Calculations on B1-MoN in Fm-3m with PBEsol yield a cell volume per atom of 10 Å³ per atom. In the lab, MoN (P63mc) shows a volume of 10.01 Å³/atom (diffraction).
Calculations on HfTa₂Mo₃C₆ in Pm with PBE yield an electronic DOS in a window of about ±0.4 eV centered on the Fermi energy of 0.405 states/eV per atom.
Calculations on cubic SrVO3 in Pm-3m (+0.5% biaxial strain in the (111) plane) with PBEsol yield an electronic DOS in a window of about ±0.2 eV centered on the Fermi energy of 0.314 states/eV per atom, a maximum spin magnetic moment on a single atom of 0.002 μB, a strain energy per atom of 0.650 meV atom⁻¹ and a ⟨σ∥⟩ (tension positive) of 1.974 GPa.
With PBEsol, we obtain for an atomically thin sheet of ordered WTe₀.₇₅S₁.₂₅ (strained +0.75% along both in-plane axes) (remark: doubtful) a workfunction of 5.1 eV.